Q: What does DFT (PBEsol) give for In4PSb3 (P3m1) (+0.8% equibiaxial strain in (0001))?
A: The average volume per atom is 32.6 Å³ per atom.

Task: estimate the HSE06 hybrid DFT result for beta-FeSe (P4/nmm) (remark: doubtful).
Answer: calculated VBM–CBM gap 0.00 eV

Q: What does rSCAN give for Zn5HgS6 (Pm) (in the HgZn5Se6 lattice)?
A: The calculated VBM–CBM gap is 1.30 eV.

Q: What does r2SCAN meta-GGA give for silicon carbide (SiC) (C2/m)?
A: The elastic-constant Debye temperature TD is 1096 K.
Experiment gives SiC (3C, F-43m) a Debye temperature of 1200 K (300 K).

Task: estimate the r2SCAN meta-GGA result for IrV2Ba3O9 (P63/mmc).
Answer: largest on-site spin moment 0.680 μB

Q: What does DFT (PBEsol) give for manganese sulfide (MnS) (Fm-3m) (remark: not the ground state; doubtful)?
A: The total magnetic moment per atom is 2.11 μ_B/atom.

Task: estimate the MACE-MPA-0 (machine-learned potential) result for CeLaH6 (R-3m) (+3% (11-20) biaxial strain, out-of-plane dimension fixed).
Answer: total energy per atom referenced to zero strain 10.61 meV/atom and mean in-plane normal stress in the tension-positive convention 5.135 GPa

Q: What does PET-MAD-S 1.6 (machine-learned potential) give for SnPbK2H6 (P4/mmm)?
A: The average volume per atom is 17.3 Å³ per atom.

Q: What does HSEsol give for A-type yttrium oxide?
A: The calculated VBM–CBM gap is 5.72 eV.
Measurements on Y2O3 (Ia-3) find a band gap of 5.6 eV (approximate value).

Task: estimate the SevenNet-l3i5 (machine-learned potential) result for PtSi (P213).
Answer: average volume per atom 14.8 Å³ per atom
As measured, PtSi (Pnma) has a volume of 14.79 Å³/atom (diffraction).

Q: What does SevenNet-0 (machine-learned potential) give for WMoO6 (P4mm) (at 1.5 GPa)?
A: The average volume per atom is 14.4 Å³ per atom.

Q: What does DFT (PBEsol) give for MoWS4 (P-6m2)?
A: The calculated VBM–CBM gap is 0.75 eV.
As measured, MoWS4 (alloy, P63/mmc) has a band gap of 1.4 eV (photoluminescence at ambient conditions).

Task: estimate the DFT (PBE) result for ZrHf2CN2 (I4/mmm) (-0.8% equibiaxial strain in (001)).
Answer: strain perpendicular to the (001) plane 0.349 %

Task: estimate the DFT-LDA result for Ge2SiC (P3m1) (external pressure of 16 GPa) (remark: doubtful).
Answer: DOS near EF (about ±0.2 eV) 0.253 states/eV per atom

Task: estimate the TPSS result for GeSi3O8 (P321) (P321 configuration, 12% heteroatomic pairs) (remark: doubtful: it includes the strain energy of another functional's geometry).
Answer: energy relative to the P3 ordering -5.410 meV/atom

Q: What does PBE+D3(BJ) give for Pt3NbS6Se2 (P2/m) (external pressure of 6 GPa) (remark: doubtful)?
A: The DOS near EF (about ±0.4 eV) is 0.370 states/eV per atom.

Task: estimate the DFT (PBEsol) result for Heusler LiAg2Sn (Fm-3m).
Answer: volumetric mass density 8.077 g/cc, nearest-neighbor distance averaged over all atoms 2.835 Å, unit-cell edge length a 6.548 Å and avg. NN distance at the Sn site (8 neighbors) 2.835 Å
Measurements on LiAg2Sn (Fm-3m) find a = 6.592 Å (X-ray diffraction).

Task: estimate the revTPSS result for Y3GeN3O2 (Fmm2) (on the lattice of La3GeN3O2) (remark: doubtful: a control may not isolate what it is meant to, or may not be quite as described).
Answer: conduction-band effective mass 1.04 mₑ

Task: estimate the DFT-LDA result for SnSiC2 (P-6m2).
Answer: conduction-band effective mass 0.30 mₑ

Task: estimate the DFT (PBEsol) result for a freestanding sheet of SnHf2S3Se3.
Answer: electron affinity 5.56 eV

Q: What does MACE-MPA-0 (machine-learned potential) give for V2AgLaO6 (P4/mmm)?
A: The frequency of the lowest Γ-point optical mode (negative values denote imaginary frequencies) is -173.4 1/cm.

Task: estimate the MACE-MPA-0 (machine-learned potential) result for Sr2K5P3 (Fmmm).
Answer: bulk modulus 21 GPa

Task: estimate the GFN1-xTB (tight binding) result for NiAs-type aluminum phosphide (+1% (0001) biaxial strain, out-of-plane dimension fixed) (remark: without LO-TO splitting).
Answer: highest optical phonon frequency at Γ 267 1/cm

Task: estimate the MS2 result for Bi4O4TeSe (Cmmm) (under uniaxial strain of +2% in the [010] direction).
Answer: calculated VBM–CBM gap 0.17 eV

Q: What does HSE06 hybrid DFT give for Ga2BP3 (P3m1) (external pressure of 1.5 GPa)?
A: The calculated VBM–CBM gap is 1.66 eV.

Q: What does GW (G0W0 from PBEsol) give for Sn4S2SeTe (Pm) (+1% equibiaxial strain in (100))?
A: The calculated lowest direct band-gap energy E_dir is 1.046 eV.

Task: estimate the DFT (PBE) result for bunsenite (nickel oxide) (+2.4% equibiaxial strain in (001)) (remark: not the ground state).
Answer: first-shell Ni bond distance (max.) 2.153 Å

Q: What does DFT (PBE) give for Y4AsO4Cl (P2/m)?
A: The average volume per atom is 17.3 Å³ per atom.

Q: What does rSCAN give for Al4SbAs3 (P-43m) (remark: without LO-TO splitting)?
A: The highest optical phonon frequency at Γ is 394 1/cm.

Task: estimate the DFT-LDA result for Cs2In2Br3F3 (R3m) (+3.6% biaxial strain in the (0001) plane).
Answer: hole effective mass (harmonic mean over directions) 1.285 mₑ, total energy per atom referenced to zero strain 9.087 meV/atom and mean in-plane normal stress in the tension-positive convention 1.465 GPa

Task: estimate the HSE06 hybrid DFT result for GaInY6C2 (Fm-3m) (in the Y6AlGaC2 lattice).
Answer: calculated VBM–CBM gap 0.00 eV

Task: estimate the DFT (PBEsol) result for Zn3Pt2 (P63/mmc).
Answer: E_form -0.23 eV/atom